| Crystal | Symmetry | Method | Remark | Result | experimental value |
|---|---|---|---|---|---|
| GaSb | - | vdW-DF-cx | doubtful | G_H 26.88 GPa; modulus of elasticity (Hill average) 68.20 GPa; elastic tensor component C11 74.71 GPa; elastic tensor component C12 36.34 GPa; elastic tensor component C44 33.69 GPa; VRH Poisson's ratio 0.269 | shear modulus 34.2 GPa (isotropic average of measured elastic constants), Young's modulus 88 GPa (zincblende, isotropic polycrystal average), C11 90.89 GPa (zinc blende), C12 40.33 GPa (cubic, single crystal, 298 K), C44 43.16 GPa (single crystal, 298 K), Poisson's ratio 0.248 (isotropic average of measured elastic constants) |
| In6As5Sb | P3m1 | PET-OMat-S (machine-learned potential) | - | G_H 22.00 GPa; modulus of elasticity (Hill average) 56.74 GPa; elastic tensor component C11 75.30 GPa; elastic tensor component C12 33.85 GPa; elastic tensor component C13 23.40 GPa; elastic tensor component C33 92.97 GPa | - |